DFT results

At the r2SCAN level, C_B in Fe2AlB2 in No. 65 (10% C substitution) shows a density of states within about 0.4 eV of the Fermi energy of 0.220 states/eV per atom, an electron spin polarization in an energy window around EF of -5.36 %, a total spin moment per cell of 15.18 μ_B and a largest local magnetic moment (spin contribution) of 1.631 μ_B.

According to SevenNet-0+D3(BJ) (machine-learned potential), a neutral As vacancy (site 2 of 3) in Ga5As3Sb2 in Cm (30-atom cell, from the pure elements) has a ΔEf of 2.5 eV.

At the PBEsol level, a (010)-oriented surface of arsenopyrite (FeAsS) (8.4 Å thin film) (remark: doubtful) shows a work function of 4.8 eV.

At the PBE level, Sb substituting for Te in Cd2SeTe in P3m1 (1 in 9) shows a ΔE_sub of 1.5 eV.

At the LDA level, the (11-20) TiAl surface in No. 187 (8.6 Å thin film) shows a work function of 3.6 eV.

At the r2SCAN+D3(BJ) level, Va_W (q = 0) in WMoS4 in No. 164 (vs. pure elements, 48 atoms/cell) shows a ΔEf of 6.6 eV.

At the PBEsol level, Ga_Cd in CdZn3S3Se in No. 160 (1/4 substitution) shows a ΔE_sub of 1.0 eV.

According to r2SCAN, the (100) CoPtGeSi surface in No. 4 (9.6 Å thin film) has a work function of 4.7 eV.

According to PBE, the (100) HfTiO4 surface in No. 4 (4.9 Å thin film) has an E_vac − E_CBM of 4.6 eV.

According to LDA, a sheet of InGaSe2 in No. 156 (3 ML) has a computed direct band gap of 0.839 eV.

At the PBE level, the (110) HfGeTe4 surface in No. 36 (11.5 Å thin film) shows a computed band-gap energy of 0.5 eV. Measurements on bulk HfGeTe4 (Cmc21) find a band gap of 0.6 eV (UV-vis-NIR absorption).

At the PBE level, a (100)-oriented surface of rutile (TiO2) (6.9 Å thin film) shows a surface energy per unit area of 0.7 J/m². Experiment gives TiO2 (rutile, P42/mnm) a mean surface energy of 2.2 J/m² (anhydrous surface).